Simulation summary

DFT (PBEsol) gives Al4 As1 P2 Sb1 (space group P3m1) a calculated band gap of 0.36 eV.
PET-MAD-S 1.6 (machine-learned potential) gives Sc7InN8 (space group P4/mmm) a bulk modulus of 196 GPa.
vdW-DF-C09 gives a ruthenium dopant on a copper site in triclinic copper tungstate (1/4 substitution) (remark: not the ground state; doubtful: it includes the strain energy of another functional's geometry) a substitution energy of -1.41 eV.
DFT (PBEsol) predicts that a neutral Zn vacancy (next to 12 Zn) in Zn7Al (space group C2/m) (32-atom cell, Al-rich) (remark: doubtful) has a formation energy of 0.42 eV.
DFT (PBEsol) predicts that As2 Ni5 (space group Ibam) has a lowest optical phonon at the zone centre (negative if imaginary) of 13.28 cm⁻¹.
Measurements on V5S8 (C2/m) find an ordered moment of 1.5 μB (for V, neutron diffraction). SCAN+rVV10 gives V₅S₈ (pentavanadium octasulfide) (space group C2/m) a largest spin moment on one atom of 1.950 μB.
DFT (PBEsol) gives the (10-10) surface of Pb6Se5Te (space group P-3m1) (3.8 Å film) a surface energy of 0.48 J/m².
HSE06 hybrid DFT gives the (001) surface of Pt2 Rh2 Ti3 (space group C2/m) (film 6.3 angstroms in thickness) a density of states within about 0.2 eV of the Fermi level of 0.463 states/eV per atom.